Simulation summary

Crystal & Symmetry & Case & Method & Remark & Result & measured \\
\hline
Zn$_3$Se$_2$Te & I$\bar{4}$m2 & (100) face, slab thickness = 6.1 Å & N12 & doubtful: it includes the strain energy of another functional's geometry & surface energy σ 0.27 J/m² & - \\
La$_2$InGe & Amm2 & (010) face, slab thickness = 9.2 Å & DFT (PBEsol) & - & theoretical band-gap energy 0.00 eV & - \\
PbB$_2$O$_3$F$_2$ & P31m & - & HSE06 hybrid DFT & - & theoretical widest gap in the density of states around E$_F$ 6.849 eV; theoretical energy separation between the highest filled and lowest empty states 6.849 eV & - \\
Ti$_4$AuZn & P4/mmm & (110) face, slab thickness = 8.5 Å & HSE06 hybrid DFT & doubtful: it includes the strain energy of another functional's geometry & surface energy σ 2.19 J/m² & - \\
TiRuP & P-62m & - & r2SCAN meta-GGA & - & cell length a 6.221 Å; lattice parameter c 3.667 Å; crystal density 7.294 g/cc; average nearest-neighbor distance ⟨d$_{NN}$⟩ 2.450 Å; closest atom–atom distance 2.371 Å & a = 6.303, c = 3.567 Å \\
Rb2TiBr4I2 & C2/m & (010) surface, 15.0 Å film & N12-SX & - & theoretical band-gap energy 2.37 eV & - \\
In$_2$GaN$_3$ & P$\bar{3}$m1 & (10$\bar{1}$0) face, slab thickness = 8.3 Å & r2SCAN meta-GGA & - & E$_{vac}$ − E$_F$ 5.18 eV & - \\
Ta$_6$NbCo$_6$ & R$\bar{3}$m & - & SCAN+rVV10 & doubtful: it includes the strain energy of another functional's geometry & formation energy -0.18 eV/atom & - \\